When the (11-20) surface of CsCaSbCl6 (P312) (14.0 Å film) is calculated with DFT (r2SCAN), the ionization energy is 6.9 eV.

When the Ga2AlSb3 (10-10) surface (P63mc) (7.5 Å slab) is calculated with HISS+SOC, the computed band gap is 1.3 eV.

When Y3AsS2 (Immm) is calculated with SevenNet-l3i5 (machine-learned potential) (remark: without LO-TO splitting), the top optical phonon is 259 cm-1.

When the Sc4IrNi2 (0001) surface (R-3m) (14.4 Å slab) is calculated with DFT-LDA, the computed band gap is 0.0 eV.

We ran DFT (PBEsol) on a substitutional lanthanum impurity at the strontium site (LaSr) in SrTi4O8 (R-3m) (1 of 4 replaced) and found that its substitution energy is -0.4 eV.

When a substitutional vanadium impurity at the titanium site in Li2Ag2TiS4 (I-42m) (1 of 4 replaced) is calculated with PET-OMat-S (machine-learned potential), the substitution energy is 1.7 eV.

When Hf2NbMn8Al (P3m1) is calculated with optB88-vdW, the density of states within about 0.4 eV of the Fermi level is 1.224 states/eV per atom, the spin polarisation near the Fermi level is 2.49 % and the largest spin moment on one atom is 0.503 μB.

When In substituting for Sn (9-fold site) in Sr3Ga2Sn3 (P21/m) (1 in 12) is calculated with DFT (PBEsol), the computed gap between filled and empty levels is 0.000 eV.

When the Ba2InTe4 (100) surface (P21/m) (7.8 Å slab) is calculated with PET-OMat-S (machine-learned potential), the surface energy is 0.3 J/m2.

We ran TASK on Y2Co3Al (R-3m) and found that its density of states within about 0.4 eV of the Fermi level is 1.018 states/eV per atom.

We ran DFT (r2SCAN) on Y2IrAl3 (P63/mmc) and found that its density of states within about 0.4 eV of the Fermi level is 0.502 states/eV per atom.

In the lab, Co (Fm-3m) shows a saturation moment per atom of 1.7 μB (close-packed cubic). When Co (Fm-3m) is calculated with DFT (PBEsol), the net moment is 1.6 μB/atom.

We ran DFT (r2SCAN) on a neutral tellurium-on-chromium antisite defect (TeCr) in SnCr2Te4 (I41/amd) (28-atom supercell) and found that its net spin moment of the cell is 22 μB and its largest spin moment on one atom is 3.525 μB.

When Mo4GaSe8 (F-43m) is calculated with AM05, the density of states within about 0.4 eV of the Fermi level is 0.560 states/eV per atom, the spin polarisation near the Fermi level is -7.82 % and the largest spin moment on one atom is 0.183 μB.

In the lab, Zr3Au (Pm-3n) shows a volume of 20.64 Å³/atom (diffraction). When A15 Zr3Au (Pm-3n) is calculated with DFT (r2SCAN), the volume is 21 Å³/atom.

When the MgTaRuIr (110) surface (F-43m) (19.8 Å slab) is calculated with DFT-LDA (remark: doubtful: it includes the strain energy of another functional's geometry), the surface energy is 2.8 J/m2.